Ga2AlAs3 in Imm2, +1.6% biaxial strain in the (001) plane, other dimensions held; GFN1-xTB (tight binding); lowest q = 0 optical phonon frequency ν_opt (minus sign if imaginary): 63.74 cm^-1
cubic SrTiO3 in Pm-3m, at 10 GPa; rigid-ion Morse (force field); atomic volume: 11 Å³ per atom [experiment: SrTiO3 (Pm-3m) at ambient pressure: volume = 11.91 Å³/atom (diffraction)]